Simulation summary

According to r2SCAN, Ti4Ru [P-1, #2] has a mean atomic volume of 16.1 Å3/atom.
At the r2SCAN level, Ni3CuSn3 [Cm, #8] shows a mean atomic volume of 16.3 Å3/atom.
According to r2SCAN, Th2N2S [P-3m1, #164] has a mean atomic volume of 19.4 Å3/atom.
According to MACE-MPA-0 (machine-learned potential), Ti2Co [I4/mmm, #139] has a mean atomic volume of 14.4 Å3/atom. Experiment gives Ti2Co (Fd-3m) a volume of 12.70 Å³/atom (diffraction).
According to PET-OMat-S (machine-learned potential), EuGa2Al2 [I4/mmm, #139] has a mean atomic volume of 20.4 Å3/atom.
At the MACE-MPA-0 (machine-learned potential) level, ZrTa3Al2C2 [P3m1, #156] shows a mean atomic volume of 15.0 Å3/atom.
According to PBEsol, FePdPt3 [P-1, #2] has a mean atomic volume of 14.4 Å3/atom.
According to EAM (force field), Pd6Au2Ag [C2/m, #12] has a mean atomic volume of 15.4 Å3/atom.
At the PBEsol level, Ta2WMo8 [C2/m, #12] shows a mean atomic volume of 15.7 Å3/atom.
According to r2SCAN+rVV10, Sn3Ge4C [P3m1] has a mean atomic volume of 23.7 Å3/atom.
At the MACE-MPA-0 (machine-learned potential) level, MgPt4Ni4 [I4/mmm, #139] shows a mean atomic volume of 13.7 Å3/atom.
According to PBEsol, Ba6Au3AsP2 [Immm] has a mean atomic volume of 29.3 Å3/atom.